Formula	Space group	Functional	E_form [eV atom⁻¹]	experiment
tetragonal BaAgSn3	I4mm	r²SCAN	-0.44	-
anti-Th3P4-type La4Sb3	-	r²SCAN	-1.33	formation enthalpy -832.1 kJ/mol (300 K, direct-reaction isoperibol calorimetry)
tetragonal lithium gallium hydride	I-42m	PBEsol	-0.10	-
cubic barium samarium tantalate	Pn-3	r²SCAN	-3.41	-
orthorhombic bismuth monobromide	Cmcm	r2SCAN+rVV10	-0.46	-
hexagonal BaRh3B2	P6/mmm	PBE	-0.43	-
cubic SrYRh4	F-43m	r²SCAN	-0.51	-
hexagonal BiAlTe3	P6_3mc	r2SCAN+D4	-0.34	-
orthorhombic tin(II) bromide iodide	Pnma	optB86b-vdW	-0.66	-
chalcopyrite In0.5Al0.5As	-	HSE06	-0.48	-
ZrOsBe	Pnma	PBEsol	-0.38	-
rhombohedral Ca4SiO6	R-3c	r²SCAN	-3.12	-